Simulation summary

Formula, Symmetry, System, experiment, Method, Remark, Result
InAl2Sb3, P3m1, -, -, LDA, doubtful, electron band mass 0.06 m₀
TaNbN, P4/nmm, -, -, PBEsol, -, "resistivity–mean free path product in the basal plane 6.778 10⁻¹⁶ Ω m²; bulk resistivity × MFP, c direction 30.53 10⁻¹⁶ Ω m²; isotropic Poisson ratio (VRH) 0.307; speed of sound (longitudinal, polycrystalline) 5.934 km/s; isotropic aggregate VS 3.132 km/s; elastic Debye temperature θD 445.1 K"
AlAs, -, external pressure of 2 GPa, "AlAs (zincblende, F-43m) at ambient pressure: smallest direct gap = 3.0 eV", LDA, -, theoretical smallest valence-to-conduction band gap at the same k-point 2.130 eV
MoAg, Pmma, on the lattice of MoIr, -, PBE, -, mean density of states in a window of roughly ±0.2 eV centred on EF 0.715 states/eV per atom; average electron speed at the Fermi level 4.473 10⁵ m/s
MgSiO3, R-3c, -, -, r2SCAN, -, electron band mass 0.39 m₀
Hf2ZrC2N, P-3m1, -, -, SevenNet-l3i5 (machine-learned potential), -, "elastic stiffness constant C44 144.5 GPa; isotropic Poisson ratio (VRH) 0.252; speed of sound (longitudinal, polycrystalline) 6.263 km/s; isotropic aggregate VS 3.606 km/s; elastic Debye temperature θD 513.0 K"
LiZnP, "F-43m, No. 216", -, -, LDA, -, theoretical smallest valence-to-conduction band gap at the same k-point 1.732 eV
Al2BP3, "Imm2, No. 44", -, -, PBEsol, -, mass per unit volume 2.546 g/cm³; average nearest-neighbor distance ⟨dNN⟩ 2.113 Å; cell parameter a 3.584 Å; lattice constant b 10.94 Å; c 5.249 Å; mean B–neighbor distance (4 nearest neighbors) 2.033 Å
YPd2Si2, I4/mmm, -, "a = 4.128, c = 9.857 Å (powder, X-ray diffraction)", PBEsol, -, cell parameter a 4.094 Å; c 9.916 Å; mass per unit volume 7.151 g/cm³; average nearest-neighbor distance ⟨dNN⟩ 2.525 Å
B1 KBr, -, -, volume = 35.94 Å³/atom (diffraction), PBEsol, -, mean atomic volume 35 Å³ per atom
NiAs-type SnCu, -, +1.2% (0001) biaxial strain, "unstrained SnCu (NiAs type, P63/mmc): a = 4.198, c = 5.096 Å", PBEsol, -, cell parameter a 4.172 Å; c 4.941 Å; mass per unit volume 8.128 g/cm³; average nearest-neighbor distance ⟨dNN⟩ 2.589 Å; shortest Sn–neighbor distance in the first coordination shell 2.707 Å; maximum first-shell bond length around tin 2.707 Å
TaVN, P4/nmm, -, -, PET-OMAD-S (machine-learned potential), -, arithmetic mean of the Voigt and Reuss shear moduli 153.9 GPa; E_Hill 387.7 GPa; elastic stiffness constant C11 473.9 GPa; elastic stiffness constant C12 235.3 GPa; elastic stiffness constant C13 140.6 GPa; elastic stiffness constant C33 452.6 GPa